DFT results

compound; space group; case; experiment; theory; remark; calculated band gap [eV]
monoclinic SnGeSe2; P21/m, #11; 2D form, 2-layer stack; -; LDA; -; 0.59
orthorhombic PdSeS (010) surface; Pca21, #29; 17.6 Å thick layer; bulk PdSeS (PdS2 type): band gap 0.65 eV; PBE; -; 0.00
BaSrZr2O6; Cmcm; -; -; HSE06; -; 4.95
tetragonal SnGeO4; P-421m, #113; -; -; PBE0@PBE; -; 3.54
monoclinic FeC2N2Te2; C2/m, #12; 2D form, 2-layer stack; -; GLLB-SC; doubtful; 1.62
hexagonal MoP; -; -; band gap 0 eV (a metal, no gap); PW91; -; 0.00
MgCdAsCl; P3m1; (11-20) surface, 4.4 Å film; -; PBEsol; -; 1.34
cubic WMgSr2O6; -; -; WMgSr2O6 (phase not stated): optical gap 3.6 eV (absorption onset, approximate); HSE06@PBE; -; 4.62